| crystal | space group | functional | remark | result | experimental value |
|---|---|---|---|---|---|
| Ru₃Ta(111) | #221 | RPA, on RPBE's structures | - | ΔE_ads of CO at the RPA level -1.60 eV | - |
| InZnAgSe₃ | #20 | the study of doping limits (r²SCAN, against HSE06's band edges) | - | p-type pinning level E_pin − E_VBM 0.37 eV; depth of the n-type pinning level below the bottom of the conduction band -0.04 eV; larger of the n-type and p-type doping limits 0.37 eV | - |
| SnNa₂TeO₆ | #14 | HSE06 | - | V/N 11.4 Å³/atom | volume = 11.35 Å³/atom (diffraction) |
| ordered Hf₀.₅Ti₀.₅Se₂ | #10 | optB86b-vdW | - | calculated energy gap 0.00 eV | - |
| SnHf₈Cr₈Ag₇S₃₂ | #42 | r2SCAN | the magnetic order is undecided | magnetic moment 0.44 μB/atom | - |
| Mo₂MgO₇ | #14 | HSE06 | without LO-TO splitting | highest-frequency Γ mode without LO–TO splitting 1064 1/cm | - |
| NiMg₇O₈(001) | #123 | r2SCAN | - | meta-GGA (r2SCAN) adsorption energy for *H 1.28 eV | - |
| HgIn4Se3 | Pmn21 | r²SCAN+rVV10 | - | calculated energy gap 0.00 eV | - |